First-principles data

Calculations on tetragonal In2MoO6 (P42/mnm) with r2SCAN+U yield a calculated band gap of 1.5 eV.
As measured, CuAlTe2 (I-42d) has a band gap of 2.06 eV. With an optimally tuned hybrid with spin-orbit coupling, we obtain for chalcopyrite copper aluminum ditelluride a calculated band gap of 2.2 eV.
With r2SCAN+U, we obtain for cubic Cu6FeO8 (Fm-3m) a bulk modulus of 152 GPa.
With r2SCAN+rVV10, we obtain for monoclinic Mg3Te2S (Cc) a lattice thermal conductivity in its best direction at 300 K by the Boltzmann equation in r2SCAN of 7.66 W/(m K).